DFT results

## monoclinic Cs4CrO4 (C2/c)
r2SCAN meta-GGA results
net magnetic moment μ: 0.2 μB/atom

## lonsdaleite (C) (P63/mmc)
DFT-LDA results
volume: 6 Å^3/atom
expt.: volume 5.66 Å³/atom (diffraction)

## monoclinic BaSrTi2O6 (BST50) (Pm), +0.8% equibiaxial strain in (100)
DFT (PBEsol) results
remark: doubtful
mh* (harmonic average over directions): 1.166 m0

## PbHfO3 (R3m)
DFT (PBE) results
density ρ: 9.861 g/cm³
average nearest-neighbor distance ⟨dNN⟩: 2.128 Å
cell length a: 5.879 Å
unit cell dimension c: 7.319 Å
⟨d⟩ from the Hf site to its 3 NNs: 2.039 Å

## tetragonal RbKMg2F6 (P4/mmm), -0.8% equibiaxial strain in (001)
DFT (PBEsol) results
calculated electronic band gap: 7.2 eV

## Sc2InN3 (C2/m), +0.75% uniaxial strain along [001]
PET-OMat-S (machine-learned potential) results
total energy per atom referenced to zero strain: 0.607 meV per atom
σ_uniaxial (tensile > 0): 2.134 GPa

## monoclinic Sn2HfGeN4 (Cm)
DFT (PBE) results
calculated electronic band gap: 1.2 eV

## tetragonal HfTiZr2O8 (I-42m), +2.25% equibiaxial strain in (001)
PET-OMat-S (machine-learned potential) results
volume: 12 Å^3/atom

## monoclinic Li3TaNb2O9 (Cm)
r2SCAN meta-GGA results
calculated electronic band gap: 3.1 eV

## tetragonal MnFeCo6 (P4/mmm), +1.2% equibiaxial strain in (100)
DFT (PBEsol) results
density of states within about 0.2 eV of the Fermi energy: 1.577 states/eV per atom
maximum local spin moment: 2.520 μB
total energy per atom referenced to zero strain: 2.198 meV per atom
mean biaxial stress (tension positive): 3.211 GPa

## tetragonal PbZrO3 (lead zirconate) (P4mm), +3.6% equibiaxial strain in (100)
r2SCAN meta-GGA results
volume: 15 Å^3/atom
expt.: unstrained PbZrO3 (Pbam): volume 14.27 Å³/atom (100 K, diffraction)

## L12 TaRh3
DFT (PBEsol) results
heat of formation: -0.6 eV per atom

## tetragonal ordered W0.5Mo0.5O3 (P4mm), +2% equibiaxial strain in (001)
HSE06@PBE results
calculated electronic band gap: 1.8 eV

## cubic KBH4 (F-43m), +2% uniaxial strain along [110]
WC results
mh* (harmonic average over directions): 1.438 m0
total energy per atom referenced to zero strain: 0.152 meV per atom
σ_uniaxial (tensile > 0): 0.434 GPa

## Ga2AlAs3 (P3m1)
DFT (PBE) results
volume: 24 Å^3/atom

## trigonal Ge2Al2Se5 (P-3m1)
rVV10 results
heat of formation: -0.5 eV per atom